[DFT (r2SCAN)] orthorhombic AuOSc3(121) (Imma): specific surface energy = 1.61 J/m²
[DFT (r2SCAN)] 4H-ZnS (P63mc), (11-20) surface: ionization energy = 6.39 eV [experiment: ZnS (phase not stated): ionisation energy 7.5 eV (photothreshold)]
[Boltzmann equation in the hybrid HSE06] hexagonal Al(IO3)3 (aluminum iodate) (P63): relative coherence contribution to the lattice thermal conductivity at 300 K (HSE06) = 14.8 %, highest-to-lowest directional ratio of lattice thermal conductivity κ_l at 300 K obtained by solving the BTE with HSE06 = 1.07, phonon thermal conductivity κ_ph in the direction where it is lowest, from the Boltzmann equation with HSE06 at 300 K = 1.77 W m⁻¹ K⁻¹, HSE06 average phonon linewidth-to-frequency ratio at 300 K = 2.0 %, average lattice thermal conductivity at 300 K from the Boltzmann transport equation (HSE06) = 1.81 W m⁻¹ K⁻¹
[r²SCAN+rVV10] monoclinic AsNiTa2(012) (P21/m), no spin: work function = 4.40 eV
[DFT (r2SCAN)] rock-salt SnSb (Fm-3m): K_0 = 58 GPa
[DFT (r2SCAN)] monoclinic BeGePSb(11-1) (Cc): specific surface energy = 0.85 J/m²
[r²SCAN+rVV10] In2SbAs (P-4m2) (remark: only rough, in a semimetal): plasma frequency anisotropy ω_p,mid/ω_p,max along the principal axes = 1
[DFT (r2SCAN)] Zr2CdTl (Cmmm): magnetic moment per atom = 0.00 μB per atom
[hybrid DFT (HSE06)] rhombohedral BaO2Tl2 (R-3m): computed E_gap = 2.39 eV
[DFT (r2SCAN)] V5Ga2C3 (R-3m): volume per atom = 11.2 Å³ per atom
[DFT-PBEsol] Cu2ZnMnTe4 (I-42m): ρ_el-ph (T = 300 K, lowest-resistivity direction) = 67.36 μΩ·cm, mean spin polarization of the phonon-limited electrical conductivity = 100 %, unsigned mean current spin polarisation with phonon scattering alone = 100 %, phonon-limited current spin polarization P, maximized over direction = 100 %
[DFT (r2SCAN)] tetragonal Hf5Si4V(001) (P4/m): specific surface energy = 2.49 J/m²
[DFT (r2SCAN)] orthorhombic AgInTi4 (Cmmm): formation energy = -0.14 eV per atom
[r²SCAN+U] LiFePO4 (Pnma): crystallographic density D_x = 3.60 g/cm3, ΔE vs. competing phases = -14 meV/atom [experiment: density 3.45 g/cm³ (triphylite)]
[r²SCAN, from the Fermi surface] cubic CaCu4In (F-43m): ⟨ω_p⟩ = 5.12 eV
[DFT (r2SCAN)] tetragonal Co3Fe13(001) (P4/mmm): specific surface energy = 2.64 J/m²
[DFT (r2SCAN)] monoclinic Ca2LaO6Ru (Pc): crystallographic density D_x = 5.23 g/cm3, ΔE vs. competing phases = -20 meV/atom, E_coh per atom = 5.86 eV per atom
[DFT (r2SCAN)] orthorhombic Li4Lu2O5 (Cmmm): formation energy = -2.80 eV per atom
[DFT (r2SCAN)] HfCo3B2 (P6/mmm): volume per atom = 10.0 Å³ per atom [experiment: volume 10.27 Å³/atom (diffraction)]
[hybrid DFT (HSE06)] Al4V2O9 (P-3c1): computed smallest direct band-gap energy E_g,dir = 2.62 eV
[r²SCAN+rVV10] TiGeTe6 (C2/m): K_0 = 25 GPa
[hybrid DFT (HSE06)] orthorhombic GdLiO2 (Pnma): computed smallest direct band-gap energy E_g,dir = 5.98 eV, bandgap calculated with spin–orbit coupling (SOC) = 5.93 eV
[DFT (r2SCAN)] θ-dinickel silicide(11-20) (P63/mmc), no spin: specific surface energy = 1.83 J/m²
[r²SCAN+U] orthorhombic Gd2Ni2O5 (Ima2): magnetic moment per atom = 0.00 μB per atom